DFT results

r²SCAN predicts that Ag₂Al₂TeSe₃ (C2) has a density of 5.050 g/cm³, a mean distance to the nearest neighbour of 2.494 Å, a lattice constant a of 12.64 Å, a lattice constant b of 6.042 Å, a lattice constant c of 6.164 Å and a β of the conventional cell of 117.7 °. r²SCAN predicts that ZrTiNbGa (Cmm2) (remark: doubtful: two programs disagree under PBEsol) has a lattice constant c of 6.351 Å. HSE predicts that NbV₃C₄ (Pm3̄m) (remark: without LO-TO splitting) has a highest zone-center phonon frequency of 764 cm-1. GGA-PBEsol gives Cu2In2STeSe2 (C2) a bulk modulus of 62 GPa. GFN1-xTB (tight binding) gives SiC (Imm2) a volume of 12.1 Å³/atom. In the lab, SiC (27-layer polytype, R3m) shows a volume of 10.34 Å³/atom (diffraction). rVV10 predicts that CdI2-type hafnium(IV) selenide (+4.5% shear, axes [11̄00] and [0001]) (remark: without LO-TO splitting) has a highest zone-center phonon frequency of 206 cm-1. SCAN+rVV10 predicts that Li₂ScO₆Cl (R3̄) has a volume of 9.0 Å³/atom. DFT-LDA gives Sr₂Sn₄Te₅S (C2/m) a formation energy of -0.79 eV/atom. SCAN predicts that vanadium diphosphide (P6/mmm) has a volume of 13.0 Å³/atom. HSEsol predicts that AuAg2Zn (I-4m2) has a volume of 16.1 Å³/atom. SevenNet-l3i5 (machine-learned potential) gives ordered Mg₀.₈Zn₀.₂Se (I4̄m2) a bulk modulus of 46 GPa. r²SCAN gives MoIr3 (P63/mmc) (+2.4% biaxial strain in the (11-20) plane) a density of states within about 0.2 eV of the Fermi level of 0.616 states/eV per atom, an energy relative to the unstrained cell of 36.78 meV/atom and a mean in-plane stress, positive in tension of 16.47 GPa. optB86b-vdW predicts that TaVCo2Sb2 (P-4m2) has a net magnetic moment of 0.33 μB/atom. GGA-PBEsol gives SrMgO₂ (P4/nmm) (with the lattice vectors of BaMgO₂) (remark: without LO-TO splitting) a highest zone-center phonon frequency of 541 cm-1. WC predicts that Rb₂MgH₄ (I4/mmm) has a theoretical band gap of 3.19 eV. rMS-RPBEl predicts that Ir2C (Pnnm) has a density of states within about 0.2 eV of the Fermi level of 0.494 states/eV per atom. r²SCAN gives M-yttrium orthotantalate a volume of 12.3 Å³/atom. As measured, YTaO4 (P2/c) has a volume of 12.21 Å³/atom (diffraction). MACE-MPA-0 (machine-learned potential) gives TiAu₃In₂ (P4/mmm) a volume of 19.6 Å³/atom. r²SCAN gives Al₃AsSb₂ (I4̄m2) (-3% [001] uniaxial strain) a volume of 26.9 Å³/atom. SOGGA gives Y₃Rh₂Ag (P4/mmm) (+1.5% biaxial strain parallel to (001)) (remark: without LO-TO splitting) a highest zone-center phonon frequency of 199 cm-1. HISS predicts that Pt₂CuGa₂ (P3̄m1) has a theoretical band gap of 0.00 eV. r²SCAN gives Y₆InBiO₂ (Fm3̄m) (+0.5% [110] uniaxial strain) (remark: without LO-TO splitting) a highest zone-center phonon frequency of 362 cm-1. r2SCAN+rVV10 predicts that Cu₃Ir₄Ge₂ (P3̄m1) has a density of states within about 0.2 eV of the Fermi level of 0.495 states/eV per atom. r²SCAN predicts that molybdenum triboride (R3̄m) has a formation energy of -0.33 eV/atom. GGA-PBEsol gives gallium(III) arsenate (Cmmm) a volume of 9.7 Å³/atom. When GaAsO4 (P3121) is measured, the volume is 13.61 Å³/atom (173 K, diffraction). PET-OMat-S (machine-learned potential) gives Rh2CdAu3Zn6 (I4mm) a bulk modulus of 107 GPa. GGA-PBEsol predicts that Sn₃PbSe₂Te₂ (Fmm2) has a formation energy of -0.35 eV/atom. r²SCAN gives Cs₄K₃RbTe₄ (P4̄3m) (remark: doubtful) a hole mass (harmonic mean over directions) of 2.297 m_e. GGA-PBEsol predicts that Ca₃Ga₃Ge₂SbO₁₄ (P321) (with the lattice vectors of Sr₃Ga₃Ge₂SbO₁₄) (remark: without LO-TO splitting) has a highest zone-center phonon frequency of 769 cm-1. HSE12s predicts that ZrTi₂Se₆ (P3̄m1) (uniaxial ε_[11̄00] = -3.6%, ε⊥ = 0) has a theoretical band gap of 0.00 eV. GGA-PBEsol predicts that BaMg3Te4 (Pm-3m) (remark: doubtful: the cell and its end members may not have kept one structure) has an energy of mixing from BaTe and MgTe in the Fm-3m structure of 216.1 meV/atom. HSE gives TaPt₂ (Immm) (at p = 6 GPa) a density of states within about 0.2 eV of the Fermi level of 0.403 states/eV per atom and a mean Fermi velocity of 7.692 10⁵ m/s.